First-principles data

Within vdW-DF2, HgPbF6 (R-3) is found to have a volume per atom of 17 Å³ per atom. Within PBEsol, Al2O3 (R3m) (under biaxial strain of -1.2% in the (10-10) plane) is found to have a volume per atom of 9 Å³ per atom. In the lab, unstrained Al2O3 (R-3c) shows a volume of 8.47 Å³/atom (diffraction). Within PET-MAD-S 1.6 (machine-learned potential), ZnRuZr2 (P4/mmm) is found to have a volume per atom of 18 Å³ per atom. cubic BAs (F-43m) (ε_[001] = -1.5%, uniaxial) was studied in r2SCAN+D3(BJ)-ATM, where its volume per atom equals 13 Å³ per atom. In experiments on unstrained BAs (F-43m), the volume is 13.63 Å³/atom (diffraction). Within MS1, CdZnCsBO3Cl2 (R3) is found to have a volume per atom of 26 Å³ per atom. spinel CdIn2O4 (Fd-3m) (-0.5% uniaxial strain along [001]) was studied in PBEsol, where its volume per atom equals 14 Å³ per atom. Experimentally, unstrained CdIn2O4 (Fd-3m) has a volume of 13.75 Å³/atom (diffraction). In4BAs3Sb2 (Cm) was studied in PBEsol, where its volume per atom equals 27 Å³ per atom. Within PBEsol, Cr2MnSe4 (P-1) (under biaxial strain of -2% in the (001) plane) is found to have a volume per atom of 18 Å³ per atom. Ag4Au3 (Immm) (ε_[010] = +3.6%, uniaxial) was studied in PBEsol, where its volume per atom equals 17 Å³ per atom. Within HSE06, Zn4SSe2Te (Cmmm) is found to have a volume per atom of 19 Å³ per atom. A15 V3Ir (Pm-3n) (+3% uniaxial strain along [001]) was studied in SevenNet-0 (machine-learned potential), where its volume per atom equals 14 Å³ per atom. Measurements on unstrained V3Ir (Pm-3n) find a volume of 13.70 Å³/atom (diffraction). FeMn3Co4 (Im-3m) was studied in HSE06, where its volume per atom equals 13 Å³ per atom. InHgPTe (R3m) (under biaxial strain of +3% in the (10-10) plane) was studied in r²SCAN, where its volume per atom equals 31 Å³ per atom. Within SevenNet-l3i5 (machine-learned potential), Ti2CoN (Cmcm) is found to have a volume per atom of 11 Å³ per atom. Bi4PdRh (P2/m) was studied in MS-B86bl, where its volume per atom equals 24 Å³ per atom. Within HISS+SOC, SnCoLa3 (Pm-3m) (under biaxial strain of +1.6% in the (111) plane) is found to have a volume per atom of 30 Å³ per atom. Within r²SCAN, Au (Fm-3m) is found to have a volume per atom of 18 Å³ per atom. As measured, it has a volume of 16.88 Å³/atom (293 K, diffraction). alpha-ThSi2-type LaSi2 (I41/amd) was studied in r2SCAN+rVV10, where its volume per atom equals 22 Å³ per atom. Zn2CdS3 (I-4m2) (under biaxial strain of +3% in the (001) plane) was studied in PET-MAD-S 1.6 (machine-learned potential), where its volume per atom equals 22 Å³ per atom. Within r2SCAN-L, AlGa2Ir3 (P4/mmm) is found to have a volume per atom of 14 Å³ per atom. Within r²SCAN, NbHf3CN3 (Pmm2) is found to have a volume per atom of 12 Å³ per atom. Within MACE-MPA-0 (machine-learned potential), NiPtCoW (P-1) is found to have a volume per atom of 13 Å³ per atom. Within MACE-MPA-0 (machine-learned potential), ZnCdSn2P3As (P1) is found to have a volume per atom of 25 Å³ per atom. Ga2InMn2 (Cmmm) was studied in LDA (remark: not the ground state), where its volume per atom equals 15 Å³ per atom. Within r²SCAN, Ag4Li4SeS3 (Cm) is found to have a volume per atom of 18 Å³ per atom. Y10PN (P2/m) (under biaxial strain of +3% in the (001) plane) was studied in r2SCAN+SOC, where its volume per atom equals 31 Å³ per atom. Ga3BP4 (R3m) (ε_[0001] = -2%, uniaxial) was studied in PET-MAD-S 1.6 (machine-learned potential), where its volume per atom equals 18 Å³ per atom. Cu2HfY3 (P4/mmm) was studied in PBEsol, where its volume per atom equals 22 Å³ per atom. Within r2SCAN-L, In2Au2TeSe3 (P1) is found to have a volume per atom of 29 Å³ per atom. Mo2PtCu (Pmm2) was studied in BEEF-vdW, where its volume per atom equals 15 Å³ per atom. Au5Cu (Cmmm) was studied in vdW-DF3-opt2, where its volume per atom equals 17 Å³ per atom. Within HISS, VTiTa3N5 (P3m1) is found to have a volume per atom of 10 Å³ per atom.